DFT results

With PBEsol, we obtain for rhombohedral CuAl [R-3m] an elastic-constant Debye temperature T_D of 400.2 K.

With PBE, we obtain for wurtzite BeSe [P63mc] ((0001) plane strained biaxially by -3%) an atomic volume of 16.4 Å³ per atom.

With r²SCAN, we obtain for rhombohedral Zr3Si4C3Ge4 [R3m] (remark: doubtful: it includes the strain energy of another functional's geometry) a heat of formation of 0.17 eV atom⁻¹.

Calculations on a two-dimensional structure of WSeTe (isotropic in-plane strain of +3%) with PBE yield an average nearest-neighbour interatomic distance of 2.643 Å, a separation of the outermost nuclei along the surface normal of 3.427 Å, a shortest W nearest-neighbour distance of 2.589 Å and a distance from W to its farthest first-shell neighbor of 2.752 Å.

With PBE+D3(BJ), we obtain for AlB3N3P [P3m1] (at 1.5 GPa) an atomic volume of 8.2 Å³ per atom.

Calculations on La6Rh4Co13 [Im-3m] with PBE yield a heat of formation of -0.05 eV atom⁻¹.

With PBE, we obtain for rhombohedral SiC [R-3m] (+1.6% [11-20] uniaxial strain) a lattice parameter along the a axis of 3.103 Å, a c lattice constant of 16.01 Å, a density of 2.965 g/cm3, an average nearest-neighbour interatomic distance of 1.763 Å, a shortest C nearest-neighbour distance of 1.615 Å and a distance from C to its farthest first-shell neighbor of 1.615 Å. In experiments on unstrained SiC (6H, P63mc), the density is 3.217 g/cm³ (X-ray).

Calculations on tetragonal TaWSe8 [P422] with PBE yield a density of 7.181 g/cm3, an average nearest-neighbour interatomic distance of 2.641 Å, a lattice parameter along the a axis of 6.009 Å, a c lattice constant of 6.383 Å and a mean distance between the selenium site and the 5 closest atoms of 2.797 Å.

Calculations on A7 Sb (biaxially strained by +2.4% in the (0001) plane, cell otherwise fixed) with PBEsol yield a ΔE vs. the undeformed cell of 12.98 meV per atom and a mean in-plane normal stress in the tension-positive convention of 2.811 GPa.

Calculations on NiAu [R-3m] (-1% biaxial strain in the (0001) plane) with EAM (force field) yield a ΔE vs. the undeformed cell of 1.965 meV per atom and a mean in-plane normal stress in the tension-positive convention of -2.248 GPa.

With PBE, we obtain for ilmenite LiNbO3 a heat of formation of -2.57 eV atom⁻¹. In experiments on LiNbO3 (rhombohedral, R3c), the formation enthalpy is -1342 kJ/mol (powder, 298 K, oxide melt solution calorimetry with thermochemical cycle).

With PBEsol, we obtain for a sheet of HfZrS2Se2 a lattice parameter along the a axis of 3.672 Å, a cell length b of 6.343 Å, an average nearest-neighbour interatomic distance of 2.571 Å, a separation of the outermost nuclei along the surface normal of 3.213 Å, a shortest Zr nearest-neighbour distance of 2.535 Å and a distance from Zr to its farthest first-shell neighbor of 2.685 Å.